Co3NiSi8 [R-3m] (biaxial ε∥ = +1%, (0001) plane) was studied in DFT-PBE, where its average DOS within approximately ±0.4 eV of the Fermi level equals 0.286 states/eV per atom, its strain energy equals 2.417 meV atom⁻¹ and its average in-plane normal stress (+ tensile, − compressive) equals 3.202 GPa.
Within DFT-PBEsol, ordered LiTa0.5Nb0.5O3 [R-3] (under uniaxial strain of +3% in the [11-20] direction, other dimensions fixed) is found to have an average distance from each atom to its closest neighbor of 1.993 Å, a shortest Nb–X distance (X in the first shell) of 1.975 Å and a longest Nb–neighbour distance in the first coordination sphere of 2.001 Å.
PbSnTe2 [P4/mmm] (+1.5% [100] uniaxial strain) was studied in DFT-PBEsol, where its min. optical phonon freq. at Γ (imag. as negative) equals -26.65 cm-1.
L12 Ni3Pd [Pm-3m] was studied in SevenNet-l3i5 (machine-learned potential), where its min. optical phonon freq. at Γ (imag. as negative) equals 110.3 cm-1.
ordered Hg0.5Zn0.5Te [P3m1] was studied in DFT-PBE, where its volume per atom equals 33.1 Å3/atom.
Within DFT-PBE, AgAuCu3Al5 [Cm] ((100)-plane biaxial strain: -3%, cell clamped out of plane) (remark: doubtful) is found to have a strain energy of 23.88 meV atom⁻¹.
Within DFT-r2SCAN, a free-standing 2D crystal of ReMoSe4 is found to have a work function of 4.42 eV.
ordered Mg0.25Cd0.5Zn0.25O [Pmmm] was studied in DFT-PBE, where its ΔEf equals -1.39 eV atom⁻¹.
layered LiCoO2 was studied in DFT-PBE (remark: without LO-TO splitting), where its highest optical phonon frequency at Γ equals 569 cm-1. When LiCoO2 (R-3m) is measured, the highest zone-centre phonon is 594 cm⁻¹ (powder, Raman mapping).
Ge7Si5 [P3m1] was studied in GFN1-xTB (tight binding), where its volume per atom equals 23.2 Å3/atom.
Within DFT-PBE, ordered Hf0.2Zr0.8N [C2/m] (keeping the HfTi4N5 lattice) is found to have an average DOS within approximately ±0.2 eV of the Fermi level of 0.260 states/eV per atom.
A sheet of B2PN (+1.6% uniaxial strain along a shortest lattice vector, other dimensions held) was studied in LAK, where its mh* (harmonic average over directions) equals 0.306 m₀.
Al2InGaO6 [P-6m2] was studied in DFT (LDA), where its volume per atom equals 10.7 Å3/atom.
LaSn2 [Cmmm] was studied in DFT-PBEsol, where its lattice constant a equals 4.541 Å, its b equals 15.60 Å, its unit-cell edge length c equals 4.706 Å, its crystallographic density Dx equals 7.500 g/cm3 and its average distance from each atom to its closest neighbor equals 3.206 Å.
GeSiO4 [Ima2] was studied in DFT-PBEsol, where its volume per atom equals 20.6 Å3/atom.
Within DFT-PBEsol, ordered CuIn0.5Ga0.5O2 [P-3m1] (-1% [0001] uniaxial strain) is found to have a lattice constant a of 3.151 Å, a unit-cell edge length c of 11.43 Å, a crystallographic density Dx of 6.349 g/cm3, an average distance from each atom to its closest neighbor of 1.890 Å, a shortest In–X distance (X in the first shell) of 2.142 Å and a longest In–neighbour distance in the first coordination sphere of 2.142 Å.
L12 TiAl3 [Pm-3m] was studied in PET-OMat-S (machine-learned potential), where its relative total energy (C2/m phase taken as zero) equals -217.6 meV atom⁻¹.
Y2AlN3 [P6_3mc] was studied in DFT-PBEsol, where its polycrystalline shear modulus in the Voigt-Reuss-Hill approximation equals 37.23 GPa, its polycrystalline Young's modulus (Hill) equals 102.0 GPa, its elastic stiffness coefficient c11 equals 180.0 GPa, its elastic stiffness coefficient c12 equals 110.4 GPa and its elastic stiffness coefficient c13 equals 113.2 GPa.
Within DFT-PBEsol, Na3AuH4O4 [Cm] (keeping the Na3AgH4O4 lattice) is found to have an average distance from each atom to its closest neighbor of 1.429 Å and a ⟨dNN⟩ (Au site, 8-fold coordination) of 2.455 Å.
PbSiO3 [Pm-3m] (biaxial ε∥ = +1.6%, (111) plane) was studied in HSE06@PBE, where its calculated band gap Eg equals 2.19 eV.
Within DFT-PBE, GeHf2O6 [C2] (biaxial ε∥ = +1.2%, (100) plane) is found to have a calculated band gap Eg of 4.31 eV.
ordered Cs1.5Rb0.5PtCl6 [P-4m2] (shear strain of +2.25% between the [001] and [100] directions) was studied in DFT-HSE06, where its calculated direct band gap equals 3.424 eV.
Within PET-OMat-S (machine-learned potential), MgCd3Hg3Te7 [R3m] ((0001)-plane biaxial strain: +2%, cell clamped out of plane) is found to have a strain energy of 6.980 meV atom⁻¹ and an average in-plane normal stress (+ tensile, − compressive) of 1.484 GPa.
Within DFT-r2SCAN, α-Ag3VO4 (biaxial ε∥ = -1.5%, (001) plane) is found to have a volume per atom of 14.3 Å3/atom. Measurements on unstrained Ag3VO4 (C2/c) find a volume of 14.55 Å³/atom (153 K, diffraction).
trigonal Se [P3221] (-1% biaxial strain in the (0001) plane) was studied in PBE+D3(BJ), where its lattice constant a equals 4.020 Å, its unit-cell edge length c equals 5.163 Å, its crystallographic density Dx equals 5.444 g/cm3, its average distance from each atom to its closest neighbor equals 2.450 Å, its shortest Se–X distance (X in the first shell) equals 2.450 Å and its longest Se–neighbour distance in the first coordination sphere equals 2.450 Å. When unstrained Se (hexagonal (metallic), P3121) is measured, the density is 4.79 g/cm³. When unstrained Se (γ, P3121) is measured, a = 4.36, c = 4.96 Å.
Within DFT-r2SCAN, SrCo4CrO7 [Cmc21] is found to have a maximum spin magnetic moment on a single atom of 2.840 μB.
W2CoGa [Fm-3m] was studied in DFT-PBE (remark: doubtful), where its average DOS within approximately ±0.2 eV of the Fermi level equals 0.944 states/eV per atom, its ⟨vF⟩ equals 3.368 10⁵ m/s and its maximum spin magnetic moment on a single atom equals 1.089 μB.
InAs [Cmcm] was studied in HSEsol, where its calculated band gap Eg equals 0.00 eV. When InAs (phase not stated) is measured, the band gap is 0.36 eV (typical value).
Within DFT (LDA), ReSeS [P-6m2] (keeping the WSeS lattice) is found to have a magnetic moment of 0.00 μB per atom.
Within DFT-PBEsol, IrPt2Ni5Si8 [Pm] (biaxial ε∥ = +1.2%, (001) plane) is found to have a lattice constant a of 7.886 Å, a b of 3.452 Å, a unit-cell edge length c of 7.733 Å, a crystallographic density Dx of 8.717 g/cm3, an average distance from each atom to its closest neighbor of 2.309 Å and a shortest Ni–X distance (X in the first shell) of 2.240 Å.
Within GFN1-xTB (tight binding), ordered Si1.5Ge0.5C [P3m1] (under an applied pressure of 4.5 GPa) is found to have a calculated band gap Eg of 0.00 eV.
CsCl-type FeAl (biaxial ε∥ = +0.8%, (001) plane) was studied in PET-OMat-S (machine-learned potential) (remark: without LO-TO splitting), where its highest optical phonon frequency at Γ equals 340 cm-1.